With GFN1-xTB (tight binding), we obtain for orthorhombic ordered Sn0.25Ge0.625Si0.125 (No. 42) an energy relative to the I-4 ordering of 17.88 meV atom⁻¹.
Calculations on rhombohedral HfZr2WF12 (No. 166) (uniaxially strained by +0.75% along [1-100]) with optB88-vdW yield an electronic DOS in a window of about ±0.4 eV centered on the Fermi energy of 0.513 states/eV per atom.
With PBE+U, we obtain for monoclinic Rb2Cr4O7 (No. 8) an a of 5.225 Å, a unit-cell edge length b of 9.441 Å, a lattice parameter c of 6.995 Å and a lattice parameter β (conventional cell) of 91.80 °.
With TPSS, we obtain for tetragonal Mg2Mn2N (No. 123) a total magnetic moment per atom of 0.00 μB/atom.
Calculations on hexagonal Ti3AlB2 (No. 194) (lattice fixed to that of Ti3AlC2) with GGA-PBE yield a computed energy band gap of 0.00 eV.
With PET-OMAD-S+D3(BJ) (machine-learned potential), we obtain for rhombohedral Sc6InN7 (No. 166) an atomic volume of 11.1 Å^3/atom.
Calculations on orthorhombic Ag3Cu3Sn2 (No. 38) (ε_biax = -2% in the (010) plane) with GGA-PBE yield an a of 4.438 Å, a unit-cell edge length b of 6.074 Å, a lattice parameter c of 10.12 Å, a mass density of 9.150 g/cm³, an average nearest-neighbor distance of 2.743 Å and a d_min(Cu–first shell) of 2.660 Å.
With r²SCAN, we obtain for rhombohedral double perovskite Ba2BiTaO6 a computed direct band gap of 2.973 eV. As measured, Ba2BiTaO6 (R-3) has a band gap of 3.2 eV (film, 40 nm, optical absorption).